1. Ag3In in Pmmn, no. 59, (100) face, slab thickness = 7.1 Å: DFT-PBEsol E_vac − E_F 4.56 eV
2. Co4Ga3Al in P4/mmm, no. 123, (110) face, slab thickness = 4.0 Å: DFT-HSE06 density of states N(E) averaged over approximately E_F ± 0.2 eV 0.234 states/eV per atom, spin polarization near the Fermi level 24.01 %, maximum local spin moment 1.742 Bohr magnetons
3. CaRhSb2 in P4/nmm, no. 129: PET-OMat-S (machine-learned potential) atomic volume 24.1 Å³ per atom
4. In3Al2N2P3 in Imm2, no. 44, (100) face, slab thickness = 7.5 Å: DFT-HSE06 VBM depth below vacuum 5.38 eV
5. Sr2Pt2Sn in P-1, no. 2: vdW-DF-C09 density of states N(E) averaged over approximately E_F ± 0.4 eV 0.484 states/eV per atom
6. Bi2Si3O9 in P6_3/m, no. 176: vdW-DF-cx (remark: doubtful: it includes the strain energy of another functional's geometry) formation energy -2.38 eV/atom
7. Ti4NiZn in P4/mmm, (101) surface, 11.4 Å film: HISS density of states N(E) averaged over approximately E_F ± 0.2 eV 0.527 states/eV per atom
8. NbCoTe2 in P3m1, no. 156: r2SCAN+D3(BJ) atomic volume 23.5 Å³ per atom [experiment: NbCoTe2 (Cmce): volume 22.05 Å³/atom (diffraction)]
9. V10Si6C in P-31m, neutral C-on-Si antisite, 34-atom cell: DFT-HSE06 density of states N(E) averaged over approximately E_F ± 0.4 eV 0.466 states/eV per atom
10. CaCr2B6 in Immm, no. 71: DFT-r2SCAN bulk modulus K 222 GPa
11. Au2Sb in P63/mmc, Ga substituting for Sb, 1 in 8: PBEsol+D3(BJ) (remark: doubtful: it includes the strain energy of another functional's geometry) substitutional energy -0.31 eV
12. Ti2FeAl3 in P63/mmc, (10-10) surface, 8.7 Å film: DFT-r2SCAN density of states N(E) averaged over approximately E_F ± 0.2 eV 0.692 states/eV per atom, spin polarization near the Fermi level -6.02 %, maximum local spin moment 1.761 Bohr magnetons